r²SCAN run on monoclinic Ni₂Pd₄Cu₃ [#12] finished: net magnetic moment = 0.26 μB per atom
r2SCAN+rVV10 run on hexagonal MoCrRh₆ [#187] finished: net magnetic moment = 0.00 μB per atom
r²SCAN run on monoclinic SrVO₃F [#14] finished: net magnetic moment = 0.00 μB per atom
PBEsol run on hexagonal VMo₃N₄ [#186] finished: net magnetic moment = 0.00 μB per atom
r²SCAN run on MgGeO3 [C2221] finished: net magnetic moment = 0.00 μB per atom
r²SCAN run on In2MoO3 [P21/c] finished: net magnetic moment = 0.00 μB per atom
r²SCAN run on cubic MnCoNiSi [#216] finished: net magnetic moment = 1.47 μB per atom
r2SCAN+rVV10 run on monoclinic FePdSb₄ [#10] finished: net magnetic moment = 0.00 μB per atom
r²SCAN run on cubic VFe [#227] finished: net magnetic moment = 0.49 μB per atom [measured: VFe (Pm-3m): net moment 0.41 μB/atom (roughly)]
r²SCAN run on trigonal Sn₃Si₃Bi [#156] finished: net magnetic moment = 0.00 μB per atom
r²SCAN run on tetragonal NaSr₂Se [#129] finished: net magnetic moment = 0.00 μB per atom
r2SCAN+rVV10 run on monoclinic Li₅AsO [#11] finished: net magnetic moment = 0.00 μB per atom
r2SCAN+rVV10 run on Bi4Fe2O9 [R3] finished: net magnetic moment = 0.00 μB per atom
r2SCAN+rVV10 run on NbWS5 [P1] finished: net magnetic moment = 0.00 μB per atom
r²SCAN run on hexagonal WTc₃C₂ [#187] finished: net magnetic moment = 0.00 μB per atom
r2SCAN+D4 run on triclinic VWS₈ [#1] finished: net magnetic moment = 0.00 μB per atom
r²SCAN run on ZnSiO2 [R-3m] finished: net magnetic moment = 0.00 μB per atom
r2SCAN+U run on Gd2VO5 [C2/c] finished: net magnetic moment = 0.00 μB per atom
r2SCAN+rVV10 run on hexagonal ScMoSbO₆ [#187] finished: net magnetic moment = 0.00 μB per atom
r²SCAN run on hexagonal V₃MnB₈ [#191] finished: net magnetic moment = 0.00 μB per atom
r²SCAN run on Ir3Si4 [Pnma] finished: net magnetic moment = 0.00 μB per atom
PBEsol run on Ni3CuGe3Si [Pm] finished: net magnetic moment = 0.00 μB per atom
r²SCAN run on Mg6Ti8N7 [P-3m1] finished: net magnetic moment = 0.00 μB per atom
r²SCAN run on YPaZr2O8 [I-4] finished: net magnetic moment = 0.00 μB per atom